SiO2 in R-3c | r2SCAN meta-GGA | highest Γ-point phonon frequency without LO–TO splitting 1214 cm^-1 | fraction of the full-spectrum IR intensity in the strongest line between 770 and 1250 cm⁻¹ 48 % | integrated molar absorption coefficient of the strongest IR line from 770 to 1250 cm⁻¹ 1272 km/mol per formula unit | summed intensity of all IR-active modes within 770–1250 cm⁻¹ per unit volume 56.51 km/mol per Å³ | ν of the strongest IR band within 770–1250 cm⁻¹ 1075 cm^-1; vs expt.: SiO2 (P42/mnm): highest zone-centre phonon 966.2 cm⁻¹ (Raman)